Calculated properties

Within PET-MAD-S 1.6 (machine-learned potential), lead oxide (Pb3O4) (Pbam, No. 55) (+1% uniaxial strain along [100]) is found to have an average volume per atom of 17.1 Å^3/atom. Experiment gives unstrained Pb3O4 (P42/mbc) a volume of 18.20 Å³/atom (293 K, diffraction).
platinum titanium niobium sulfide (PtTiNb2S8) (P3m1, No. 156) (at 3 GPa) was studied in r2SCAN+D3(BJ), where its average volume per atom equals 18.1 Å^3/atom.
Within MACE-MPA-0 (machine-learned potential), barium cadmium arsenide (Ba2CdAs2) (Ibam, No. 72) is found to have an average volume per atom of 33.2 Å^3/atom. In experiments on Ba2CdAs2 (Cmc21), the volume is 32.18 Å³/atom (150 K, diffraction).
tin telluride (Sn2Te) (P6_3/mmc, No. 194) was studied in DFT-PBEsol, where its average volume per atom equals 29.0 Å^3/atom.
Within rMS-RPBEl, calcium copper arsenide (CaCuAs) (P4/nmm, No. 129) is found to have an average volume per atom of 19.9 Å^3/atom.
CrVF6 (R-3) was studied in PBEsol+U, where its average volume per atom equals 11.8 Å^3/atom.
Within SG4, LuIn3C3 (P63/mmc) is found to have an average volume per atom of 15.6 Å^3/atom.
intermetallic YRh2GaSn (P4/nmm, No. 129) was studied in DFT (r2SCAN), where its average volume per atom equals 19.3 Å^3/atom.
Br3F (Cmc2_1, No. 36) was studied in r2SCAN+D3(BJ), where its average volume per atom equals 27.4 Å^3/atom.
Within DFT-PBEsol, MoMnOsZn (F-43m) is found to have an average volume per atom of 13.4 Å^3/atom.
Within DFT-PBEsol, Fe3As2O8 (P-1) (-1% biaxial strain in the (001) plane) is found to have an average volume per atom of 12.1 Å^3/atom.
Within DFT-PBEsol, YLu3Cu4C4 (Pmm2) is found to have an average volume per atom of 14.7 Å^3/atom.
AlNbO4 (P21212) (+1% biaxial strain in the (100) plane) was studied in vdW-DF-cx, where its average volume per atom equals 10.3 Å^3/atom.
Within WC, intermetallic ZrNi2Sn (Fm-3m, No. 225) is found to have an average volume per atom of 15.2 Å^3/atom. Experimentally, ZrNi2Sn (Fm-3m) has a volume of 15.45 Å³/atom (diffraction).
intermetallic Ni2Fe2Co2Pd (Cm, No. 8) (R3m order with 25% unlike pairs) was studied in MACE-MPA-0 (machine-learned potential), where its average volume per atom equals 12.1 Å^3/atom.
Within DFT-PBEsol, intermetallic BaAgZn6 (P4/mmm, No. 123) (remark: doubtful) is found to have an average volume per atom of 19.9 Å^3/atom.
BaSiO3 (R-3m) was studied in rigid-ion Morse (force field), where its average volume per atom equals 12.3 Å^3/atom.
barium platinum phosphide (BaPt2P) (I4_1/amd, No. 141) (+4.5% biaxial strain in the (110) plane) was studied in DFT-PBEsol, where its average volume per atom equals 26.3 Å^3/atom.
Within OFR2, Ta6PdPt (Pm-3) is found to have an average volume per atom of 17.0 Å^3/atom.
Within SevenNet-0 (machine-learned potential), intermetallic CePt2Al2 (P4/nmm, No. 129) is found to have an average volume per atom of 19.0 Å^3/atom.
Within hybrid DFT (HSE06), Ga2Te5 (I4/m) (+1% uniaxial strain along [100]) is found to have an average volume per atom of 32.8 Å^3/atom.
Within DFT-PBEsol, intermetallic Mn2RuGa (P4/mmm, No. 123) (at 4 GPa) is found to have an average volume per atom of 12.6 Å^3/atom.
cubic SrNbO3 was studied in TM, where its average volume per atom equals 13.2 Å^3/atom. In experiments on SrNbO3 (Pnma), the volume is 13.07 Å³/atom (diffraction).
Within DFT-PBEsol, intermetallic ScTiMn4 (F-43m, No. 216) (spins up-up-down-down) is found to have an average volume per atom of 12.8 Å^3/atom.
Within PET-OMat-S (machine-learned potential), Fe7Ni (Pmmm) (-2% biaxial strain in the (100) plane) is found to have an average volume per atom of 11.3 Å^3/atom.
Within SG4, niobium nickel arsenide (Nb2NiAs) (P2_1/m, No. 11) is found to have an average volume per atom of 15.1 Å^3/atom.
AuCu3-type YSn3 (Pm-3m, No. 221) was studied in DFT (r2SCAN), where its average volume per atom equals 25.9 Å^3/atom.
Rb8SeSTe2 (P2/m) was studied in hybrid DFT (HSE06), where its average volume per atom equals 46.7 Å^3/atom.
zirconium niobium rhenium sulfide (ZrNb2ReS8) (P3m1, No. 156) was studied in vdW-DF3-opt2, where its average volume per atom equals 19.5 Å^3/atom.
Ta3Pd (Cmmm) (at 12 GPa) was studied in DFT (r2SCAN), where its average volume per atom equals 16.2 Å^3/atom.
niobium tantalum carbide (Nb4TaC4) (I4/m, No. 87) was studied in DFT-PBEsol, where its average volume per atom equals 12.0 Å^3/atom.
magnesium iron boride (MgFe2B2) (I4/mmm, No. 139) was studied in DFT (r2SCAN), where its average volume per atom equals 10.0 Å^3/atom.